Simulation summary

formula	space group	functional	total (electronic + ionic) dielectric constant	observed
monoclinic Mg2Ba2SeS3	Cm	r2SCAN+rVV10	14	-
tetragonal ZnBeSe4C4N4	I-4	r2SCAN	4	-
triclinic BiLiCl4	P-1	r2SCAN+rVV10	23	-
rhombohedral BaCO3	R3m	r2SCAN	8	BaCO3 (phase not stated): static permittivity 8.53 (291 K, at 0.2 MHz)
cubic ZrRb2Br6	Fm-3m	r2SCAN+rVV10	8	-
orthorhombic CdHSI	Pmn21	r2SCAN	13	-
tetragonal SrBrCl	P4/nmm	PBEsol	16	-
tetragonal WOCl4	I4	r2SCAN+D4	6	-
monoclinic CdBiO2Cl	P21/m	r2SCAN	16	-
ilmenite-type ZnSiO3	R-3	r2SCAN+rVV10	12	-
cubic ScLiRb2F6	Fm-3m	r2SCAN	9	-
orthorhombic KIO3	Pna21	r2SCAN	8	KIO3 (P1): static permittivity 16.85 (298 K, at 2 MHz)
Rb2LiLaF6	Fm-3m	r2SCAN	11	-
tetragonal AuAgBr4	I4/mcm	r2SCAN+rVV10	12	-
cubic PdScAs	F-43m	r2SCAN+rVV10	19	-
orthorhombic CuLiCN2	Cmme	r2SCAN	6	-
orthorhombic Be2RuC6N6	Immm	r2SCAN+rVV10	4	-
BiIrTe	P213	r2SCAN	31	-
monoclinic TaTlCl6	C2/c	r2SCAN+rVV10	17	-
trigonal Ta4Sr5O15	P-3c1	r2SCAN	34	Ta4Sr5O15 (P-3m1): static permittivity 41 (powder, microwave resonator)
beta-TeO2	Pbca	r2SCAN+D4	16	TeO2 (P41212): static permittivity 23.4 (single crystal, 298 K)
trigonal CdBi4Te7	P-3m1	r2SCAN+rVV10	65	-
rhombohedral Pb4B5P5O24	R3	r2SCAN	6	-
monoclinic Be2NaKF6	C2/c	r2SCAN+rVV10	6	-